- Hf₂ZrC₂N in P3̄m1: r2SCAN meta-GGA bulk elastic modulus 249 GPa
- ordered Sn₀.₂₅Si₀.₇₅ in P4̄m2, keeping the GeSi₃ lattice: r2SCAN meta-GGA calculated band gap Eg 0.15 eV
- wurtzite BeO in P63mc, at 3 GPa: DFT (PBEsol) hole effective mass (harmonic mean over directions) 1.027 mₑ, GH 156.5 GPa, Hill Young's modulus EH 382.2 GPa, elastic modulus C11 450.4 GPa, elastic modulus C12 135.8 GPa [experiment: BeO (P63mc) at ambient pressure: shear modulus = 161.8 GPa (polycrystal, 298 K), C11 = 460.6 GPa (single crystal, 300 K); BeO (bromellite, P63mc) at ambient pressure: C12 = 126.5 GPa (single crystal); BeO (wurtzite, P63mc) at ambient pressure: Young's modulus = 310 GPa (ceramic, 298 K)]
- Lu2Si2O7 in C2/m: DFT-LDA volume 12.3 Å^3/atom [experiment: volume = 12.51 Å³/atom (293 K, diffraction)]
- BeZnS2 in P3m1: MS2 electron effective mass m* 0.47 mₑ
- HgBe2S3 in P3m1: GLLB-SC electron effective mass m* 0.30 mₑ
- sinoite (Si₂N₂O): revTPSS (remark: doubtful: it includes the strain energy of another functional's geometry) ΔEf -1.68 eV/atom [experiment: formation enthalpy = -925 kJ/mol (sinoite, 298.15 K)]
- Ti₂Ga in P6₃/mmc: DFT (PBEsol) bulk resistivity × MFP, c direction 6.027 10⁻¹⁶ Ω m²
- ordered Mg₀.₅Zn₀.₅Se in R3m: PBE0@PBE calculated band gap Eg 3.38 eV
- defect chalcopyrite HgAl₂Se₄: DFT (PBEsol) GH 20.21 GPa, Hill Young's modulus EH 51.21 GPa, elastic modulus C11 53.25 GPa, elastic modulus C12 23.81 GPa, elastic modulus C13 30.67 GPa
- wurtzite ZnO, (0001) plane strained biaxially by +2%: AM05 volume 12.1 Å^3/atom [experiment: unstrained ZnO (P63mc): volume = 11.90 Å³/atom (298 K, diffraction)]
- CsCl-type CsBr in Pm-3m: HSE06@PBE calculated band gap Eg 5.74 eV [experiment: band gap = 7.3 eV]
- Na₂HgS₂ in I4/mmm: DFT (PBE) (remark: doubtful) hole effective mass (harmonic mean over directions) 1.232 mₑ
- antiperovskite CdCNi3 in Pm-3m: DFT (PBEsol) (remark: without LO-TO splitting) highest phonon wavenumber at q = 0 (without LO–TO splitting) 553 cm^-1
- L10 TiGa: r2SCAN meta-GGA direction-averaged ρλ 9.762 10⁻¹⁶ Ω m², in-plane ρλ product 8.822 10⁻¹⁶ Ω m², bulk resistivity × MFP, c direction 12.41 10⁻¹⁶ Ω m², Poisson's ratio νH in the Hill approximation 0.241, speed of sound (longitudinal, polycrystalline) 6.072 km s⁻¹, polycrystalline transverse sound velocity 3.547 km s⁻¹
- Li2GeN2 in I4/mmm: DFT (PBE) electron effective mass m* 0.57 mₑ